rhombohedral ordered NiGeS0.5Te1.5 (R3m), cell parameters taken from Pb2Ge2STe3 / PBEsol+DMFT / maximum long-time d-shell magnetic moment in the paramagnetic phase 0.249 Bohr magnetons / largest instantaneous d-shell magnetic moment 1.041 Bohr magnetons / quasi-particle mass in units of the bare band mass 1.330
orthorhombic NbWSi (Pnma), cell parameters taken from HfWSi / r2SCAN meta-GGA / mean NN distance 2.577 Å / average of the 9 shortest interatomic distances from the Nb site 2.883 Å
tetragonal ordered Mg0.2Cd0.8S (I-4m2) / r2SCAN meta-GGA / cell length a 4.132 Å / cell parameter along the c axis 29.11 Å / mass per unit volume 4.239 g cm⁻³ / mean NN distance 2.518 Å
trigonal ordered MgPbS0.5Se1.5 (P3m1) / HISS / calculated smallest direct gap 2.371 eV / hole effective mass (harmonic mean over directions) 0.989 m0
orthorhombic Sn2PbSiO8 (Cmmm) / r2SCAN meta-GGA / softest optical mode frequency at q = 0 (negative if unstable) 94.99 1/cm / κl,avg (300 K) 15.27 W m⁻¹ K⁻¹ / isotropic average of the lattice thermal conductivity tensor at 300 K in the absence of isotopic disorder 15.50 W m⁻¹ K⁻¹
tetragonal RbNbO3 (P4mm) / r2SCAN meta-GGA / volume per atom 16 Å³ per atom; vs lab value: RbNbO3 (P-1): volume = 17.27 Å³/atom (diffraction)
tetragonal ordered Hg0.5Zn0.5C2N2S2 (I-4) / r²SCAN+SOC / E_form 0.0 eV/atom
tetragonal ordered MgS0.5Se0.5 (P-4m2), (100) plane strained biaxially by +1% / DFT-LDA / calculated Eg 2.5 eV
monoclinic Ga2TeS4 (C2/m) / PET-MAD-S 1.6+D3(BJ) (machine-learned potential) (remark: without LO-TO splitting) / highest optical phonon frequency at Γ 406 1/cm
orthorhombic ZrMoSi (Fmmm) / optB88-vdW / DOS within ~0.2 eV of EF 0.745 states/eV per atom
rhombohedral BaSrPI (R3m) / r2SCAN meta-GGA / low-frequency dielectric constant 11
tetragonal HfRuCoP2 (I-4m2) / AM05 (remark: doubtful: it includes the strain energy of another functional's geometry) / E_form -0.9 eV/atom
hexagonal Al2C (P63/mmc) / optB88-vdW / E_form -0.2 eV/atom
orthorhombic Nb (Fddd), 3 GPa / DFT (PBEsol) / DOS within ~0.2 eV of EF 1.083 states/eV per atom / avg. Fermi velocity vF 5.749 10⁵ m/s
CaTa2O6 (C2/m) / r2SCAN meta-GGA / E_form -3.3 eV/atom
cubic CsPN2 (Fd-3m) / LAK (remark: doubtful) / hole effective mass (harmonic mean over directions) 0.722 m0
cubic CrAu3 (Pm-3m) / DFT (PBEsol) / single-crystal elastic constant C12 147.4 GPa / single-crystal elastic constant C44 39.51 GPa / max. atomic spin moment ms 3.684 Bohr magnetons / Poisson's ratio (Voigt–Reuss–Hill average) 0.418 / isotropic aggregate VP 3.468 km s⁻¹ / transverse elastic wave velocity in the polycrystal 1.302 km s⁻¹
cubic ZrCr2Mn (F-43m), cell parameters taken from TiCr2Mn / optB88-vdW / magnetic moment per atom 0.0 μB/atom
Sn2SSe (Pmn21) / DFT-LDA / volume per atom 24 Å³ per atom
WMoRuNi (Pmmm) / HSE06 hybrid DFT / softest optical mode frequency at q = 0 (negative if unstable) 128.3 1/cm
rhombohedral As4Se3 (R-3m), uniaxial [1-100] strain of -0.75% / r²SCAN+D3(BJ) (remark: without LO-TO splitting) / highest optical phonon frequency at Γ 289 1/cm
rhombohedral HfMoWC2 (R3m) / DFT-LDA / DOS within ~0.2 eV of EF 0.676 states/eV per atom
tetragonal ordered In0.5Ga0.5Sb0.25As0.75 (P4mm) / PET-OMAD-S (machine-learned potential) / E_form 0.0 eV/atom
tetragonal Cu4TiS4 (I-42m) / HISS / calculated Eg 2.8 eV